PBE+D3 predicts that TbB$_{4}$ (P4/mbm) has a volume of 10.0 Å³ per atom. Experiment gives TbB4 (P4/mbm) a volume of 10.25 Å³/atom (diffraction). SCAN predicts that tetragonal CeC$_{2}$ (I4/mmm) has a volume of 15.2 Å³ per atom. In experiments on it, the volume is 16.21 Å³/atom (diffraction). HSE06+D3 predicts that BiPS$_{4}$ (Ibca) has a volume of 22.7 Å³ per atom. When BiPS4 (Ibca) is measured, the volume is 24.13 Å³/atom (diffraction). DFT-HSE06 predicts that Tl$_{2}$Te (C2/c) has a volume of 35.2 Å³ per atom. Measurements on it find a volume of 32.68 Å³/atom (293 K, diffraction). PBE0 gives cubic double perovskite Ba$_{2}$YbTaO$_{6}$ a volume of 14.8 Å³ per atom. In experiments on Ba2YbTaO6 (Fm-3m), the volume is 14.77 Å³/atom (diffraction). DFT-HSE06 gives orthorhombic K$_{2}$SO$_{4}$ a volume of 15.9 Å³ per atom. Measurements on it find a volume of 15.17 Å³/atom (15 K, diffraction). DFT-HSE06 predicts that Ba$_{5}$Ta$_{4}$O$_{15}$ (P$\bar{3}$m1) has a volume of 14.3 Å³ per atom. As measured, it has a volume of 14.23 Å³/atom (diffraction). BEEF-vdW gives chalcopyrite CdGeAs2 (I-42d) a volume of 26.9 Å³ per atom. optB88-vdW gives CaSiN2 (Pbca) a volume of 12.2 Å³ per atom. Experiment gives it a volume of 12.11 Å³/atom (150 K, diffraction). MS2 gives Zn$_{3}$P$_{2}$S$_{8}$ (P$\bar{4}$n2) a volume of 21.4 Å³ per atom. Measurements on Zn3P2S8 (P-4n2) find a volume of 21.31 Å³/atom (diffraction). MACE-MPA-0 (a learned potential that was trained on PBE), at its own relaxed structure and not DFT's gives B1 LiCl a volume of 17.4 Å³ per atom. When it is measured, the volume is 17.00 Å³/atom (diffraction). rVV10 predicts that rhombohedral perovskite LaAlO$_{3}$ has a volume of 11.3 Å³ per atom. Measurements on LaAlO3 (R-3c) find a volume of 11.05 Å³/atom (diffraction). vdW-DF3-opt2 predicts that B33 HfPt (Cmcm) has a volume of 18.5 Å³ per atom. When HfPt (Pm-3m) is measured, the volume is 16.85 Å³/atom (diffraction). vdW-DF2 predicts that K$_{2}$EuGeSe$_{5}$ (P2$_{1}$/c) (remark: it relaxed far from the starting structure) has a volume of 31.8 Å³ per atom. When it is measured, the volume is 29.22 Å³/atom (167 K, diffraction). rev-vdW-DF2 predicts that AlB2-type HfB2 (P6/mmm) has a volume of 9.9 Å³ per atom. Experiment gives it a volume of 9.90 Å³/atom (diffraction). revTPSS predicts that Ag$_{2}$MoI$_{4}$O$_{14}$ (C2/c) has a volume of 14.5 Å³ per atom. As measured, it has a volume of 14.80 Å³/atom (293 K, diffraction).